Relaxed structures from a DFT study of interstitial Fe in ZnO (P63mc)

They can include metastable forms and reference structures, such as a clean host or a free molecule. Learned potentials proposed many of the starting structures, and made any amorphous part.

A periodic cell (FeO36Zn36), relaxed in HSE06 with forces of up to 0.16 eV/Å left:
73
Lattice="9.7064 0 0 4.8532 8.406 0 0 0 10.4233" pbc="T T T"
Zn 3.221 1.857 0.026
Zn 6.477 1.866 0.012
Zn 4.856 4.68 0.014
Zn 8.09 4.67 0.009
Zn 11.32 4.67 0.006
Zn 9.707 7.464 0.004
Fe 0.377 0.188 1.669
O 9.398 1.947 1.8
O 6.407 7.145 1.777
O 3.318 1.916 2.012
O 6.413 1.875 1.982
O 4.828 4.627 1.986
O 8.083 4.659 1.978
O 11.303 4.651 1.986
O 9.685 7.458 1.985
O 12.95 7.488 1.977
Zn 4.873 0.902 2.625
Zn 6.465 3.735 2.588
Zn 9.683 3.713 2.582
Zn 3.222 3.767 2.628
Zn 8.068 6.518 2.584
Zn 11.308 6.523 2.59
Zn 7.94 0.968 2.73
Zn 4.814 6.4 2.736
Zn 1.921 1.099 2.997
O 4.866 0.93 4.599
O 3.243 3.745 4.601
O 6.47 3.733 4.572
O 9.715 3.717 4.56
O 8.078 6.549 4.562
O 11.317 6.529 4.566
O 8.069 0.937 4.665
O 4.849 6.518 4.671
O 1.711 0.987 4.881
Zn 9.694 1.875 5.249
Zn 8.092 4.668 5.174
Zn 11.321 4.666 5.212
Zn 9.706 7.467 5.209
Zn 12.917 7.457 5.226
Zn 6.454 1.893 5.258
Zn 4.869 4.641 5.257
Zn 6.476 7.456 5.251
Zn 3.367 1.942 5.359
O 8.077 4.657 7.145
O 6.45 1.878 7.214
O 9.689 1.874 7.214
O 4.854 4.643 7.213
O 11.334 4.669 7.183
O 6.472 7.451 7.217
O 9.716 7.476 7.179
O 12.917 7.457 7.186
O 3.287 1.895 7.287
Zn 1.634 0.943 7.75
Zn 8.064 0.919 7.776
Zn 6.478 3.738 7.846
Zn 9.701 3.757 7.779
Zn 4.829 6.52 7.772
Zn 8.111 6.515 7.771
Zn 11.312 6.527 7.828
Zn 4.871 0.913 7.879
Zn 3.231 3.757 7.881
O 8.046 0.92 9.735
O 1.65 0.953 9.718
O 9.708 3.779 9.745
O 4.816 6.508 9.731
O 8.136 6.51 9.736
O 4.851 0.927 9.843
O 3.232 3.735 9.845
O 6.473 3.738 9.816
O 11.321 6.533 9.805
Zn 9.683 1.904 10.241
Zn 6.496 7.428 10.22
Zn 12.941 7.473 10.388

A periodic cell (FeO36Zn36, net moment 4 μB), relaxed in HSE06 with forces of up to 0.12 eV/Å left:
73
Lattice="9.7064 0 0 4.8532 8.406 0 0 0 10.4233" pbc="T T T"
Zn 8.085 4.667 0.003
Zn 11.328 4.677 0
Zn 9.715 7.469 0.001
Fe 0.384 0.208 1.698
O 9.445 1.936 1.813
O 6.401 7.188 1.806
O 3.281 1.892 1.981
O 6.404 1.881 1.963
O 4.833 4.599 1.964
O 8.082 4.66 1.971
O 11.314 4.667 1.979
O 9.701 7.46 1.98
O 13.003 7.503 1.993
Zn 4.863 0.907 2.617
Zn 6.47 3.732 2.597
Zn 9.692 3.745 2.59
Zn 3.218 3.752 2.618
Zn 8.093 6.514 2.59
Zn 11.325 6.535 2.59
Zn 7.893 0.984 2.743
Zn 4.798 6.334 2.749
Zn 1.958 1.131 3.055
O 4.852 0.937 4.59
O 3.24 3.73 4.591
O 6.467 3.731 4.571
O 9.714 3.715 4.559
O 11.324 6.535 4.557
O 8.076 6.551 4.558
O 8.071 0.941 4.658
O 4.853 6.516 4.661
O 1.68 0.967 4.893
Zn 8.09 4.668 5.168
Zn 11.325 4.67 5.201
Zn 9.709 7.469 5.199
Zn 12.92 7.459 5.228
Zn 6.448 1.891 5.258
Zn 9.676 1.889 5.279
Zn 4.864 4.634 5.26
Zn 6.478 7.432 5.28
Zn 3.357 1.936 5.374
O 8.079 4.661 7.138
O 6.454 1.875 7.213
O 9.687 1.879 7.246
O 4.853 4.647 7.213
O 11.337 4.674 7.171
O 6.475 7.446 7.247
O 9.72 7.477 7.169
O 12.924 7.46 7.187
O 3.273 1.887 7.301
Zn 1.627 0.937 7.771
Zn 8.06 0.915 7.789
Zn 6.481 3.739 7.831
Zn 9.704 3.775 7.769
Zn 4.824 6.518 7.785
Zn 8.126 6.511 7.767
Zn 11.314 6.529 7.818
Zn 4.873 0.909 7.868
Zn 3.227 3.761 7.87
O 9.709 3.801 9.742
O 8.151 6.504 9.739
O 1.608 0.927 9.766
O 4.844 0.924 9.832
O 8.054 0.915 9.761
O 3.225 3.73 9.833
O 6.475 3.737 9.802
O 4.819 6.515 9.757
O 11.322 6.535 9.797
Zn 9.663 1.944 10.192
Zn 6.517 7.391 10.183
Zn 3.216 1.855 10.414
Zn 6.466 1.87 10.415
Zn 4.853 4.666 10.416
Zn 12.925 7.461 10.383

A periodic cell (FeO36Zn36, charge +4, net moment 6 μB), relaxed in HSE06:
73
Lattice="9.7064 0 0 4.8532 8.406 0 0 0 10.4233" pbc="T T T"
Zn 3.218 1.822 0.025
Zn 6.502 1.819 0.025
Zn 8.087 4.638 0.003
Zn 11.337 4.636 0.001
Fe 9.709 0.343 0.977
O 6.309 7.627 1.861
O 13.108 7.623 1.858
O 3.238 1.87 1.99
O 6.477 1.869 1.99
O 4.857 4.664 1.952
O 8.082 4.694 1.969
O 11.334 4.692 1.968
O 9.708 7.492 1.96
O 9.71 1.786 2.121
Zn 8.086 6.571 2.543
Zn 11.331 6.568 2.545
Zn 4.857 0.951 2.609
Zn 3.249 3.741 2.587
Zn 6.464 3.74 2.587
Zn 9.71 3.774 2.587
Zn 4.856 6.441 2.671
Zn 1.779 1.012 2.857
Zn 7.934 1.007 2.858
O 8.063 6.574 4.506
O 11.355 6.572 4.505
O 4.86 0.954 4.586
O 3.258 3.72 4.562
O 6.464 3.718 4.564
O 9.71 3.731 4.578
O 4.858 6.519 4.605
O 1.622 0.943 4.756
O 8.094 0.94 4.757
Zn 8.068 4.697 5.103
Zn 11.359 4.696 5.104
Zn 9.713 7.478 5.142
Zn 4.859 4.64 5.223
Zn 6.468 7.438 5.25
Zn 3.286 1.892 5.28
Zn 6.431 1.89 5.281
Zn 9.709 1.909 5.301
Zn 12.949 7.433 5.25
O 8.036 4.681 7.073
O 11.385 4.678 7.074
O 9.709 7.471 7.116
O 3.242 1.845 7.25
O 4.862 4.62 7.189
O 6.468 7.424 7.228
O 12.954 7.419 7.23
O 6.478 1.843 7.251
O 9.711 1.89 7.376
Zn 9.71 3.926 7.615
Zn 1.675 0.859 7.745
Zn 8.041 0.853 7.746
Zn 8.13 6.512 7.744
Zn 11.286 6.508 7.742
Zn 4.856 0.898 7.848
Zn 3.226 3.722 7.827
Zn 6.485 3.72 7.828
Zn 4.857 6.463 7.803
Zn 9.71 2.087 9.514
O 9.709 3.918 9.628
O 8.177 6.475 9.718
O 11.245 6.476 9.719
O 4.858 0.927 9.817
O 3.212 3.676 9.795
O 6.507 3.674 9.794
O 4.861 6.482 9.808
O 1.456 0.843 9.946
O 8.26 0.839 9.945
Zn 6.586 7.256 10.241
Zn 12.839 7.25 10.239
Zn 4.86 4.565 10.405
Zn 9.713 7.475 10.415

A periodic cell (FeO36Zn36, charge +4, net moment 2 μB), relaxed in DD-RSH-CAM with forces of up to 0.23 eV/Å left:
73
Lattice="9.7064 0 0 4.8532 8.406 0 0 0 10.4233" pbc="T T T"
Zn 11.353 4.68 0.005
Zn 6.388 7.417 0.08
Zn 3.139 2.074 0.312
Zn 9.841 7.275 0.31
O 6.492 1.873 1.911
O 9.753 1.875 1.889
O 8.125 4.694 1.891
O 4.873 4.69 1.952
O 11.343 4.672 1.966
O 6.464 7.461 2.001
O 12.976 7.467 1.951
O 3.237 1.886 2.229
O 9.729 7.453 2.227
Zn 8.14 0.918 2.521
Zn 6.489 3.777 2.523
Zn 1.545 0.885 2.631
Zn 4.928 0.97 2.578
Zn 9.736 3.744 2.573
Zn 3.264 3.863 2.643
Zn 4.848 6.527 2.645
Zn 8.017 6.488 2.63
Zn 11.454 6.488 2.642
O 8.153 0.904 4.482
O 6.484 3.796 4.484
O 9.745 3.752 4.543
O 1.599 0.907 4.619
O 3.249 3.776 4.62
O 4.854 6.531 4.611
O 8.062 6.525 4.618
O 11.371 6.52 4.619
O 4.895 0.952 4.738
Zn 3.19 1.905 4.735
Zn 9.721 7.404 4.735
Zn 6.687 1.986 5.038
Zn 9.694 1.902 5.149
Zn 8.118 4.633 5.15
Zn 4.884 4.677 5.229
Zn 6.445 7.449 5.223
Zn 12.969 7.485 5.228
Zn 11.333 4.669 5.275
Zn 4.98 1.001 6.799
O 6.588 1.929 7.024
O 9.653 1.906 7.133
O 8.102 4.594 7.134
O 4.83 4.619 7.202
O 6.477 7.468 7.229
O 12.892 7.466 7.201
O 11.352 4.679 7.251
Zn 1.442 0.948 7.645
Zn 8.02 6.367 7.649
O 3.343 1.614 7.659
O 9.546 7.684 7.66
Zn 8.068 0.92 7.777
Zn 6.455 3.714 7.776
Zn 9.731 3.742 7.789
Zn 4.801 6.5 7.791
Zn 3.248 3.712 7.899
Zn 11.316 6.551 7.898
Fe 3.533 0.167 8.857
O 1.922 0.83 9.716
O 8.156 6.848 9.716
O 8.137 0.941 9.754
O 9.744 3.749 9.762
O 6.507 3.763 9.754
O 4.865 6.538 9.758
O 3.259 3.744 9.859
O 11.348 6.543 9.858
O 4.733 0.858 10.088
Zn 6.606 1.938 10.389
Zn 9.702 1.907 10.378
Zn 8.128 4.627 10.382
Zn 4.882 4.697 10.415
Zn 12.985 7.472 10.414

A periodic cell (FeO36Zn36, charge +4, net moment 4 μB), relaxed in DD-RSH-CAM with forces of up to 0.16 eV/Å left:
73
Lattice="9.7064 0 0 4.8532 8.406 0 0 0 10.4233" pbc="T T T"
Zn 6.665 1.973 0.072
Zn 6.372 7.409 0.1
Zn 3.041 2.123 0.312
Zn 9.836 7.163 0.309
O 9.771 1.873 1.891
O 8.132 4.713 1.891
O 11.352 4.679 1.943
O 6.527 1.893 2.004
O 4.876 4.693 1.954
O 6.467 7.463 2.014
O 12.979 7.469 1.953
O 3.251 1.883 2.194
O 9.733 7.468 2.191
Zn 8.165 0.918 2.545
Zn 6.502 3.799 2.546
Zn 1.556 0.885 2.641
Zn 4.946 0.98 2.592
Zn 9.736 3.745 2.551
Zn 3.269 3.866 2.642
Zn 8.023 6.498 2.64
Zn 11.46 6.491 2.641
Zn 4.848 6.528 2.656
O 8.157 0.903 4.503
O 6.485 3.801 4.504
O 9.749 3.754 4.525
O 1.603 0.911 4.628
O 3.257 3.783 4.613
O 4.87 6.541 4.622
O 8.068 6.526 4.627
O 11.381 6.523 4.612
O 4.888 0.947 4.727
Zn 3.185 1.917 4.763
Zn 9.729 7.394 4.765
Zn 6.688 1.987 5.042
Zn 9.693 1.91 5.145
Zn 8.125 4.627 5.145
Zn 4.89 4.684 5.237
Zn 6.457 7.457 5.242
Zn 12.978 7.487 5.237
Zn 11.332 4.668 5.261
Zn 4.953 0.985 6.762
O 6.553 1.908 7.031
O 9.61 1.915 7.124
O 8.088 4.552 7.124
O 4.841 4.633 7.206
O 11.345 4.674 7.232
O 12.91 7.469 7.206
O 6.522 7.494 7.272
Zn 1.41 0.989 7.614
O 3.3 1.642 7.575
Zn 8.04 6.319 7.615
O 9.55 7.63 7.574
Zn 8.04 0.921 7.795
Zn 6.442 3.689 7.795
Zn 9.729 3.741 7.801
Zn 4.815 6.508 7.802
Zn 3.249 3.697 7.855
Zn 11.304 6.558 7.855
Fe 3.497 0.143 8.824
O 1.851 0.853 9.738
O 8.141 6.771 9.738
O 8.127 0.94 9.771
O 3.258 3.746 9.829
O 9.737 3.746 9.77
O 6.501 3.756 9.771
O 4.864 6.537 9.766
O 11.351 6.54 9.828
O 4.805 0.901 10.117
Zn 9.733 1.879 10.364
Zn 4.878 4.69 10.413
Zn 8.118 4.674 10.364
Zn 11.353 4.679 10.397
Zn 12.978 7.473 10.413

A periodic cell (FeO36Zn36, charge +3, net moment 5 μB), relaxed in DD-RSH-CAM with forces of up to 0.12 eV/Å left:
73
Lattice="9.7064 0 0 4.8532 8.406 0 0 0 10.4233" pbc="T T T"
Zn 4.853 4.661 0.007
Fe 9.696 3.599 1.568
O 9.697 1.785 1.817
O 6.408 7.479 1.904
O 12.989 7.478 1.904
O 3.202 1.865 1.952
O 6.487 1.867 1.954
O 4.849 4.636 1.979
O 9.696 7.459 1.962
O 8.243 4.645 2.102
O 11.164 4.647 2.074
Zn 7.998 6.654 2.461
Zn 11.396 6.657 2.456
Zn 1.616 0.917 2.578
Zn 8.073 0.917 2.578
Zn 4.844 0.959 2.563
Zn 3.225 3.71 2.607
Zn 6.471 3.711 2.614
Zn 4.846 6.5 2.576
Zn 9.697 5.159 3.654
O 1.608 0.888 4.537
O 4.848 0.906 4.525
O 8.09 0.887 4.537
O 8.187 6.389 4.483
O 11.213 6.385 4.474
O 4.848 6.494 4.535
O 3.234 3.7 4.569
O 6.465 3.701 4.577
O 9.702 3.792 4.985
Zn 6.471 7.419 5.126
Zn 12.932 7.418 5.128
Zn 3.237 1.824 5.163
Zn 6.461 1.823 5.161
Zn 9.702 1.812 5.185
Zn 4.849 4.632 5.173
Zn 9.703 7.514 5.213
Zn 7.907 4.606 5.445
Zn 11.501 4.605 5.439
O 3.24 1.833 7.131
O 6.452 1.83 7.129
O 4.844 4.626 7.143
O 6.475 7.407 7.087
O 12.92 7.406 7.088
O 9.699 1.795 7.204
O 9.7 7.451 7.154
O 8.046 4.644 7.393
O 11.353 4.645 7.38
Zn 9.702 3.671 7.563
Zn 1.653 0.862 7.704
Zn 8.039 0.862 7.705
Zn 4.845 6.495 7.735
Zn 4.846 0.914 7.789
Zn 3.305 3.647 7.828
Zn 6.379 3.644 7.822
Zn 8.081 6.584 7.798
Zn 11.314 6.577 7.804
O 1.67 0.879 9.688
O 8.03 0.883 9.688
O 4.849 6.499 9.724
O 4.849 0.926 9.764
O 3.263 3.695 9.804
O 6.436 3.692 9.798
O 8.092 6.567 9.784
O 11.313 6.566 9.788
Zn 9.704 1.63 10.125
O 9.703 3.69 10.075
Zn 7.991 4.713 10.069
Zn 11.424 4.72 10.124
Zn 6.434 7.452 10.349
Zn 12.972 7.455 10.347
Zn 3.239 1.825 10.402
Zn 6.46 1.825 10.403
Zn 9.702 7.499 10.394

A periodic cell (FeO36Zn36, charge +2, net moment 4 μB), relaxed in DD-RSH-CAM:
73
Lattice="9.7064 0 0 4.8532 8.406 0 0 0 10.4233" pbc="T T T"
Zn 6.497 1.876 0.018
Zn 11.355 4.681 0.003
Zn 6.455 7.455 0.036
Zn 3.24 2.017 0.238
Zn 9.845 7.393 0.24
O 9.756 1.869 1.921
O 8.121 4.7 1.921
O 6.491 1.873 2.012
O 4.857 4.682 1.961
O 11.351 4.679 1.977
O 6.485 7.473 1.985
O 12.961 7.457 1.961
O 3.247 1.885 2.159
O 9.733 7.464 2.16
Zn 8.139 0.921 2.524
Zn 6.492 3.775 2.525
Zn 1.6 0.916 2.637
Zn 9.729 3.741 2.557
Zn 4.861 6.534 2.615
Zn 8.071 6.52 2.638
Zn 4.895 0.952 2.668
Zn 3.255 3.798 2.66
Zn 11.394 6.513 2.661
O 8.146 0.899 4.499
O 9.73 3.743 4.54
O 6.476 3.793 4.5
O 1.597 0.91 4.615
O 3.243 3.752 4.631
O 4.855 6.532 4.595
O 8.064 6.522 4.615
O 11.348 6.526 4.631
O 4.887 0.947 4.762
Zn 6.642 1.96 5.012
Zn 3.156 1.902 5.125
Zn 9.701 7.376 5.126
Zn 9.691 1.89 5.154
Zn 8.106 4.635 5.153
Zn 4.873 4.675 5.221
Zn 11.325 4.664 5.243
Zn 6.451 7.453 5.22
Zn 12.962 7.477 5.221
Zn 5.014 1.019 6.876
O 6.609 1.94 7.034
O 9.633 1.906 7.134
O 8.092 4.574 7.133
O 3.236 1.762 7.232
O 4.851 4.64 7.202
O 11.335 4.668 7.22
O 6.49 7.475 7.23
O 9.62 7.513 7.233
O 12.922 7.473 7.202
Zn 1.432 0.964 7.692
Zn 8.027 6.349 7.692
Zn 8.071 0.923 7.825
Zn 3.239 3.706 7.841
Zn 6.46 3.715 7.825
Zn 9.722 3.737 7.816
Zn 4.824 6.513 7.813
Zn 11.306 6.544 7.84
Fe 3.617 0.214 8.762
O 1.774 0.92 9.714
O 8.163 6.67 9.713
O 8.121 0.95 9.793
O 3.261 3.743 9.814
O 6.507 3.745 9.793
O 9.739 3.748 9.782
O 4.883 6.549 9.781
O 11.348 6.546 9.814
O 4.813 0.904 10.068
Zn 9.758 1.876 10.38
Zn 4.881 4.688 10.414
Zn 8.127 4.701 10.38
Zn 12.978 7.477 10.414

A periodic cell (FeO36Zn36, net moment 4 μB), relaxed in DD-RSH-CAM:
73
Lattice="9.7064 0 0 4.8532 8.406 0 0 0 10.4233" pbc="T T T"
Zn 3.251 1.885 0.012
Zn 6.464 1.885 0.013
Zn 4.857 4.705 0.018
Zn 8.083 4.655 0.014
Zn 11.338 4.655 0.013
Zn 9.71 7.486 0.012
Fe 9.711 0.014 0.936
O 9.715 1.74 1.916
O 6.435 7.5 1.933
O 12.988 7.498 1.934
O 3.256 1.877 1.984
O 6.463 1.877 1.984
O 4.859 4.666 1.985
O 8.1 4.651 1.981
O 11.324 4.65 1.98
O 9.711 7.466 1.978
Zn 4.859 0.932 2.614
Zn 3.25 3.735 2.619
Zn 6.466 3.734 2.62
Zn 9.711 3.69 2.582
Zn 8.091 6.526 2.596
Zn 11.332 6.526 2.594
Zn 1.742 0.967 2.745
Zn 7.978 0.966 2.744
Zn 4.859 6.442 2.732
O 4.857 0.948 4.583
O 3.259 3.73 4.589
O 6.455 3.73 4.59
O 9.71 3.695 4.551
O 8.075 6.542 4.562
O 11.345 6.543 4.561
O 1.632 0.933 4.668
O 8.082 0.932 4.669
O 4.857 6.536 4.662
Zn 8.088 4.657 5.147
Zn 11.333 4.657 5.145
Zn 9.711 7.479 5.15
Zn 3.267 1.883 5.259
Zn 6.449 1.883 5.26
Zn 9.711 1.866 5.269
Zn 4.857 4.655 5.269
Zn 6.485 7.461 5.267
Zn 12.936 7.46 5.268
O 8.075 4.658 7.118
O 11.348 4.657 7.117
O 9.711 7.498 7.122
O 3.245 1.877 7.232
O 6.472 1.878 7.234
O 4.858 4.699 7.248
O 9.712 1.873 7.263
O 6.485 7.468 7.256
O 12.937 7.468 7.258
Zn 9.711 3.794 7.71
Zn 8.143 6.508 7.714
Zn 11.277 6.507 7.713
Zn 1.641 0.937 7.815
Zn 4.857 0.926 7.828
Zn 8.075 0.938 7.814
Zn 3.236 3.751 7.827
Zn 6.479 3.751 7.829
Zn 4.858 6.556 7.849
O 9.709 3.867 9.696
O 8.221 6.456 9.696
O 11.197 6.457 9.696
O 4.857 0.932 9.81
O 3.248 3.754 9.81
O 6.465 3.754 9.812
O 1.581 0.9 9.861
O 8.133 0.9 9.863
O 4.855 6.69 9.923
Zn 9.711 2.082 10.139
Zn 6.722 7.373 10.235
Zn 12.699 7.373 10.225

A periodic cell (FeO36Zn36), relaxed in DD-RSH-CAM with forces of up to 0.15 eV/Å left:
73
Lattice="9.7064 0 0 4.8532 8.406 0 0 0 10.4233" pbc="T T T"
Zn 3.23 1.862 0.045
Zn 6.481 1.862 0.044
Zn 4.855 4.68 0.045
Zn 8.073 4.658 0.032
Zn 11.341 4.656 0.026
Zn 9.705 7.489 0.027
Fe 0.013 0.003 0.818
O 9.709 1.728 1.902
O 6.356 7.538 1.903
O 13.067 7.54 1.915
O 3.248 1.873 2.011
O 6.469 1.871 2.01
O 4.857 4.663 2.011
O 8.092 4.666 1.999
O 11.327 4.668 1.996
O 9.71 7.47 1.997
Zn 4.858 0.938 2.645
Zn 3.245 3.733 2.646
Zn 6.465 3.729 2.648
Zn 9.71 3.696 2.594
Zn 11.345 6.545 2.606
Zn 8.057 6.555 2.592
Zn 1.694 0.973 2.729
Zn 8.025 0.978 2.731
Zn 4.863 6.456 2.733
O 4.855 0.951 4.614
O 3.254 3.725 4.615
O 6.455 3.723 4.616
O 9.709 3.7 4.56
O 8.061 6.553 4.56
O 11.352 6.55 4.566
O 1.619 0.931 4.667
O 8.088 0.934 4.669
O 4.856 6.532 4.671
Zn 8.086 4.665 5.154
Zn 11.332 4.662 5.162
Zn 9.707 7.478 5.16
Zn 3.251 1.873 5.281
Zn 6.46 1.873 5.287
Zn 9.706 1.868 5.287
Zn 4.856 4.653 5.288
Zn 6.474 7.467 5.289
Zn 12.943 7.47 5.283
O 8.072 4.657 7.128
O 11.348 4.658 7.134
O 9.711 7.495 7.132
O 3.226 1.86 7.266
O 6.491 1.857 7.273
O 9.707 1.87 7.285
O 4.856 4.69 7.274
O 6.476 7.468 7.289
O 12.943 7.47 7.274
Zn 9.708 3.793 7.723
Zn 8.144 6.505 7.722
Zn 11.282 6.511 7.728
Zn 4.856 0.923 7.845
Zn 3.23 3.74 7.846
Zn 6.482 3.74 7.844
Zn 1.618 0.933 7.863
Zn 8.095 0.923 7.884
Zn 4.848 6.546 7.883
O 9.705 3.891 9.706
O 8.229 6.453 9.706
O 11.189 6.457 9.708
O 4.854 0.937 9.832
O 3.241 3.732 9.833
O 6.468 3.733 9.832
O 1.51 0.868 9.946
O 8.208 0.859 9.962
O 4.852 6.678 9.964
Zn 9.706 2.137 10.242
Zn 6.711 7.333 10.23
Zn 12.691 7.328 10.312

A periodic cell (FeO36Zn36, net moment 4 μB), relaxed in DD-RSH-CAM with forces of up to 0.23 eV/Å left:
73
Lattice="9.7064 0 0 4.8532 8.406 0 0 0 10.4233" pbc="T T T"
Zn 3.246 1.873 0.032
Zn 6.474 1.867 0.032
Zn 4.855 4.678 0.033
Zn 8.074 4.658 0.033
Zn 11.335 4.652 0.027
Zn 9.699 7.487 0.029
Fe 0.013 0.004 0.888
O 9.724 1.769 1.942
O 6.411 7.525 1.946
O 12.987 7.496 1.942
O 3.263 1.881 2.004
O 6.468 1.877 2.001
O 4.862 4.662 2.001
O 8.098 4.668 2.002
O 11.322 4.662 1.997
O 9.705 7.467 1.998
Zn 4.864 0.936 2.637
Zn 3.247 3.74 2.638
Zn 6.47 3.733 2.641
Zn 9.709 3.71 2.613
Zn 8.076 6.543 2.614
Zn 11.323 6.531 2.623
Zn 8.001 0.973 2.739
Zn 4.852 6.442 2.738
Zn 1.734 0.99 2.764
O 4.859 0.949 4.606
O 3.255 3.729 4.607
O 6.457 3.725 4.609
O 9.708 3.708 4.576
O 8.071 6.545 4.578
O 11.338 6.542 4.583
O 1.631 0.936 4.688
O 8.086 0.932 4.67
O 4.854 6.533 4.67
Zn 8.083 4.662 5.171
Zn 11.335 4.658 5.175
Zn 9.706 7.482 5.174
Zn 3.265 1.882 5.279
Zn 6.459 1.876 5.28
Zn 9.707 1.87 5.282
Zn 4.857 4.653 5.281
Zn 6.478 7.465 5.284
Zn 12.935 7.465 5.276
O 8.07 4.655 7.14
O 11.346 4.654 7.143
O 9.707 7.495 7.142
O 3.239 1.868 7.254
O 6.486 1.862 7.259
O 9.706 1.868 7.27
O 4.857 4.687 7.261
O 6.475 7.467 7.273
O 12.936 7.466 7.262
Zn 9.706 3.784 7.727
Zn 8.136 6.508 7.727
Zn 11.28 6.509 7.727
Zn 1.627 0.937 7.844
Zn 4.858 0.925 7.843
Zn 3.233 3.742 7.843
Zn 6.478 3.739 7.843
Zn 8.09 0.924 7.861
Zn 4.847 6.545 7.864
O 9.701 3.881 9.708
O 8.219 6.454 9.708
O 11.181 6.452 9.706
O 4.859 0.931 9.827
O 3.24 3.741 9.827
O 6.469 3.736 9.828
O 1.563 0.897 9.888
O 8.168 0.87 9.916
O 4.842 6.652 9.925
Zn 9.715 2.126 10.239
Zn 6.711 7.349 10.241
Zn 12.68 7.328 10.301

A periodic cell (FeO36Zn36, charge +4, net moment 4 μB), relaxed in DD-RSH-CAM with forces of up to 0.18 eV/Å left:
73
Lattice="9.7064 0 0 4.8532 8.406 0 0 0 10.4233" pbc="T T T"
Zn 3.216 1.83 0.038
Zn 6.505 1.815 0.023
Fe 9.715 0.341 0.947
O 6.305 7.635 1.849
O 13.129 7.633 1.853
O 3.239 1.869 2.001
O 6.487 1.875 2.004
O 4.878 4.669 1.962
O 8.117 4.705 1.959
O 11.346 4.684 1.966
O 9.717 7.494 1.953
O 9.713 1.76 2.14
Zn 6.504 3.755 2.431
Zn 8.09 6.586 2.521
Zn 4.857 0.951 2.599
Zn 3.263 3.739 2.588
Zn 9.732 3.733 2.558
Zn 11.319 6.551 2.553
Zn 4.861 6.455 2.668
Zn 1.768 1.012 2.859
Zn 7.956 0.999 2.856
O 8.049 6.593 4.482
O 11.347 6.566 4.505
O 4.855 0.958 4.574
O 3.277 3.724 4.56
O 6.375 3.655 4.551
O 9.701 3.713 4.554
O 4.856 6.531 4.602
O 8.088 0.935 4.764
O 1.626 0.951 4.766
Zn 11.368 4.68 5.098
Zn 8.254 4.817 5.135
Zn 9.716 7.495 5.142
Zn 6.422 1.762 5.343
Zn 3.287 1.903 5.282
Zn 9.709 1.897 5.297
Zn 4.743 4.725 5.31
Zn 12.94 7.428 5.252
Zn 6.456 7.453 5.255
O 8.01 4.66 7.035
O 11.371 4.665 7.066
O 9.699 7.463 7.113
O 4.85 4.632 7.237
O 6.461 7.417 7.233
O 12.947 7.41 7.233
O 3.244 1.846 7.253
O 6.468 1.834 7.281
O 9.704 1.879 7.386
Zn 9.702 3.927 7.612
Zn 8.038 0.839 7.733
Zn 1.683 0.855 7.704
Zn 8.121 6.508 7.738
Zn 11.279 6.497 7.733
Zn 3.212 3.719 7.841
Zn 6.465 3.713 7.848
Zn 4.853 6.483 7.84
Zn 4.838 0.885 7.868
Zn 9.717 2.075 9.456
O 9.714 3.905 9.613
O 8.186 6.471 9.709
O 11.241 6.467 9.713
O 4.858 0.925 9.835
O 3.215 3.682 9.813
O 6.508 3.683 9.826
O 4.859 6.527 9.847
O 1.444 0.844 9.967
O 8.277 0.841 9.966
Zn 6.613 7.271 10.235
Zn 12.81 7.262 10.251
Zn 4.85 4.595 10.398
Zn 8.111 4.64 10.402
Zn 11.329 4.633 10.418
Zn 9.718 7.468 10.407

A periodic cell (FeO36Zn36, charge +4, net moment 4 μB), relaxed in HSE06 with forces of up to 0.27 eV/Å left:
73
Lattice="9.7064 0 0 4.8532 8.406 0 0 0 10.4233" pbc="T T T"
Zn 3.214 1.819 0.027
Zn 6.504 1.818 0.025
Zn 8.087 4.636 0.002
Zn 11.336 4.635 -0.001
Fe 9.71 0.361 0.975
O 6.31 7.625 1.866
O 13.109 7.625 1.861
O 3.237 1.869 1.993
O 6.477 1.87 1.991
O 4.858 4.662 1.952
O 8.082 4.692 1.969
O 11.333 4.69 1.968
O 9.707 7.492 1.96
O 9.709 1.785 2.139
Zn 8.083 6.571 2.541
Zn 11.327 6.565 2.546
Zn 4.857 0.95 2.607
Zn 3.248 3.741 2.584
Zn 6.465 3.74 2.587
Zn 9.709 3.769 2.584
Zn 4.855 6.445 2.666
Zn 1.778 1.005 2.859
Zn 7.934 1.001 2.86
O 8.064 6.576 4.504
O 11.355 6.572 4.506
O 4.861 0.954 4.584
O 3.26 3.721 4.561
O 6.453 3.713 4.558
O 9.713 3.734 4.577
O 4.858 6.519 4.603
O 1.625 0.942 4.762
O 8.093 0.939 4.762
Zn 8.081 4.707 5.11
Zn 11.363 4.697 5.107
Zn 9.714 7.481 5.146
Zn 4.861 4.642 5.223
Zn 6.468 7.433 5.249
Zn 12.95 7.43 5.249
Zn 3.29 1.894 5.277
Zn 6.43 1.892 5.28
Zn 9.709 1.91 5.292
O 8.036 4.682 7.074
O 11.387 4.679 7.075
O 9.709 7.471 7.118
O 3.245 1.847 7.247
O 6.476 1.845 7.249
O 4.861 4.619 7.187
O 6.466 7.421 7.228
O 12.955 7.418 7.229
O 9.71 1.889 7.374
Zn 9.711 3.933 7.617
Zn 1.679 0.859 7.719
Zn 8.038 0.853 7.729
Zn 8.13 6.514 7.748
Zn 11.286 6.51 7.745
Zn 3.228 3.723 7.829
Zn 6.484 3.721 7.827
Zn 4.855 6.46 7.805
Zn 4.856 0.899 7.852
Zn 9.713 2.082 9.49
O 9.708 3.915 9.629
O 8.175 6.476 9.723
O 11.245 6.476 9.722
O 4.858 0.928 9.82
O 3.211 3.673 9.797
O 6.506 3.673 9.795
O 4.859 6.478 9.808
O 1.453 0.843 9.957
O 8.263 0.841 9.953
Zn 6.582 7.257 10.244
Zn 12.84 7.252 10.245
Zn 4.859 4.564 10.405
Zn 9.713 7.475 10.414
